Calculated properties

We ran r2SCAN, averaged at 300 K on GaGeSe (No. 164) and found that its average hole effective mass is 0.42 m₀.
When Na<sub>2</sub>O<sub>2</sub> (No. 189) is calculated with r2SCAN+rVV10 with independent particles and HSE06's gap, at 589 nm, the birefringence Δn at 589 nm for a photon energy below the direct gap is 0.221 and the refractive index at 589 nm (for photon energies below the direct gap) is 1.54.
We ran r2SCAN, of the electrons alone, at long wavelengths on HfCl2F2 (P2/c) and found that its birefringence is 0.167 and its optical refractive index is 1.606.
We ran r2SCAN on Th3O4Br4 (C2/m) (remark: without LO-TO splitting) and found that its highest optical phonon frequency at Γ is 638 1/cm.
We ran r2SCAN on minium (Pb<sub>3</sub>O<sub>4</sub>) and found that its static ε<sub>r</sub> is 15.6. Experimentally, Pb3O4 (P42/mbc) has a static permittivity of 20 (powder, 300 K, dielectric measurement).
When Sr4OI6 (P63mc) is calculated with HSE06, the calculated E<sub>g</sub> is 4.79 eV.
We ran r2SCAN+rVV10 on WOBr<sub>3</sub> (No. 12) and found that its V/N is 24.9 Å3/atom.
We ran r2SCAN on Ti<sub>2</sub>TaN (No. 166) and found that its V/N is 13.8 Å3/atom.